Computed values

formula; symmetry; system; experiment; functional; remark; result
orthorhombic Al3GaSb3As; Pmm2, No. 25; (100) biaxial strain, ε = -0.75%; -; SevenNet-l3i5 (machine-learned potential); -; volume 28.4 Å³/atom
Hf2SnGeO8; Cmm2; -; -; DFT-r2SCAN; -; "lattice constant a 6.656 Å; lattice constant b 6.665 Å; lattice constant c 6.282 Å; density 8.060 g/cm³; mean distance to the nearest neighbour 1.977 Å"
L21 InPd2Mn; -; +1.5% (001) biaxial strain, out-of-plane dimension fixed; unstrained InPd2Mn (Fm-3m): ordered moment = 4.3 μB (powder, for Mn, neutron diffraction); DFT (LDA); -; "density of states within about 0.2 eV of the Fermi level 0.510 states/eV per atom; mean Fermi velocity 6.308 10⁵ m/s; spin polarisation near the Fermi level -25.84 %; largest spin moment on one atom 3.711 μB; energy relative to the unstrained cell 6.772 meV/atom; mean in-plane stress, positive in tension 4.691 GPa"
orthorhombic SnSrO3; Imma, No. 74; -; -; DFT-PBEsol; -; "mean electronic relative permittivity 4.469; long-wavelength refractive index (mean over directions) 2.114"
monoclinic WP2; -; uniaxial strain ε = +3% along [100]; unstrained WP2 (C2/m): volume = 14.60 Å³/atom (diffraction); DFT-PBEsol; -; volume 14.7 Å³/atom
orthorhombic Al4PdNiRu4; Amm2, No. 38; -; -; DFT-HSE06; -; "density of states within about 0.4 eV of the Fermi level 0.681 states/eV per atom; highest zone-centre vibration of the computed cell 364.8 cm⁻¹"
cubic CoMoNbTi; F-43m, No. 216; -; -; DFT-HSE06; -; net moment 0.16 μB/atom
tetragonal AuIr5; P4/mmm, No. 123; -; -; PET-OMat-S (machine-learned potential); -; bulk modulus 274 GPa
tetragonal NiScSrAs2; I-4m2, No. 119; -; -; DFT-r2SCAN; -; density of states within about 0.2 eV of the Fermi level 0.642 states/eV per atom
trigonal Pt9FeMn2; P-3m1, No. 164; -; -; DFT-PBEsol; -; "density 18.37 g/cm³; mean distance to the nearest neighbour 2.728 Å; lattice constant a 5.468 Å; lattice constant c 6.708 Å; mean distance from the Fe site to its 12 nearest neighbours 2.731 Å"
cubic PtCo3Mg4Sb4; P-43m, No. 215; -; -; r2SCAN+rVV10; doubtful: it includes the strain energy of another functional's geometry; energy of mixing from MgCoSb and MgPtSb in the F-43m structure -2.589 meV/atom
VRh; P2/m; +2% biaxial strain in the (001) plane; -; r2SCAN+SOC; -; "density of states within about 0.2 eV of the Fermi level 0.730 states/eV per atom; energy relative to the unstrained cell 13.74 meV/atom; mean in-plane stress, positive in tension 7.695 GPa"